Simulation summary

Compound; Space group; Case; measured; Method; Volume [Å3/atom]
ScAlWO6; P-31c, trigonal; -; -; r2SCAN meta-GGA; 11
Sc2PBi; P63/mmc; +0.5% biaxial strain in the (11-20) plane; -; r2SCAN+SOC; 23
CuCrSe2; R3m, rhombohedral; -; volume 18.89 Å³/atom (diffraction); r2SCAN+rVV10; 19
LaAuOS; Cmme, orthorhombic; -; -; r2SCAN meta-GGA; 20